Crystal, Symmetry, System, Theory, Remark, Result, experiment
K3H2F, "P-3m1, #164", -, r2SCAN+D3(BJ), -, "relative permittivity εr (electronic contribution, averaged over directions) 2.353; directionally averaged long-wavelength refractive index 1.534; signed birefringence (nε − nω) -0.012", -
MgTi2, "I4/mmm, #139", -, HISS, -, calculated energy gap 0.00 eV, -
Ga6CuZn2Ti3, "C2/m, #12", -, PET-OMat-S (machine-learned potential), -, K0 101 GPa, -
B2 AlPd, -, "+2.4% biaxial strain in the (001) plane, other dimensions held", DFT-r2SCAN, -, lowest zone-center optical phonon frequency (negative if imaginary) 207.2 cm-1, -
CaSrNI, "P63mc, #186", -, DFT (LDA), doubtful, conduction-band effective mass 0.25 m0, -
TaInO4, "Cmmm, #65", -, MACE-MPA-0 (machine-learned potential), -, mean atomic volume 12.9 Å3/atom, TaInO4 (P2/c): volume 11.98 Å³/atom (diffraction)
SnCaAu2S3Te, "Cm, #8", -, PET-MAD-S 1.6 (machine-learned potential), -, K0 34 GPa, -
RuAl, Cmme, -, BEEF-vdW, -, density of states within about 0.2 eV of the Fermi energy 1.055 states/eV per atom, -
MoN2, "P63/mmc, #194", -, mBEEF, -, calculated energy gap 1.19 eV, -
ZnBeGe2P2As2, "P1, #1", -, DFT-HSE06, -, highest zone-center phonon frequency of the computed cell 562.1 cm-1; mixing energy relative to BeGePAs and ZnGePAs in the Cc structure 12.10 meV/atom, -
AlIn2N3, "P3m1, #156", -0.5% uniaxial strain along [0001], DFT-r2SCAN, -, ⟨ε⊥⟩ 0.125 %, -
Pd2Ca2Si, "Immm, #71", -, DFT-PBEsol, -, ΔHf -0.78 eV atom⁻¹, -
CrTi4, "I4/m, #87", on the lattice of V4Cr, DFT-r2SCAN, without LO-TO splitting, highest Γ-point phonon frequency 348 cm-1, -
Zn2RuLa3, "P4/mmm, #123", -0.8% biaxial strain in the (001) plane, DFT-PBEsol, -, mean atomic volume 23.9 Å3/atom, -
GaNaGeO4, "I-4, #82", -, r2SCAN+rVV10, -, ΔHf -2.00 eV atom⁻¹, -
ordered PbS0.2Se0.6Te0.2, "I4mm, #107", -, DFT-HSE06, without LO-TO splitting, highest Γ-point phonon frequency 204 cm-1, -
YClBr2, "C2/m, #12", +2.25% biaxial strain in the (001) plane, HSE06+D3, without LO-TO splitting, highest Γ-point phonon frequency 257 cm-1, -
Sr2MgAs2, Cmc21, -, PET-OMat-S (machine-learned potential), -, mean atomic volume 29.3 Å3/atom, -
Al3PdSc2, "R-3m, #166", -, DFT-PBEsol, without LO-TO splitting, highest Γ-point phonon frequency 443 cm-1, -
Pd8B3C, "P422, #89", -, SevenNet-l3i5 (machine-learned potential), -, lowest zone-center optical phonon frequency (negative if imaginary) -190.9 cm-1, -
ordered Sr0.5Ca0.5O, "P4/mmm, #123", at 2 GPa, PET-OMAD-S (machine-learned potential), -, mean atomic volume 15.0 Å3/atom, -
ordered MgSe0.5Te0.5, "I-42d, #122", "+2.4% biaxial strain in the (001) plane, other dimensions held", DFT-r2SCAN, -, static dielectric constant 7.5, -
R-Nb2O5, -, "+2% uniaxial strain along [010], other dimensions held", MACE-MPA-0+D3(BJ) (machine-learned potential), -, strain energy 4.616 meV/atom; axial stress under uniaxial loading (tensile positive) 4.996 GPa, -
Mg8Ir2MnCu, P422, -, LAK, not the ground state; doubtful: it includes the strain energy of another functional's geometry, mixing energy relative to Mg4IrCu and Mg4IrMn in the I422 structure -6.618 meV/atom, -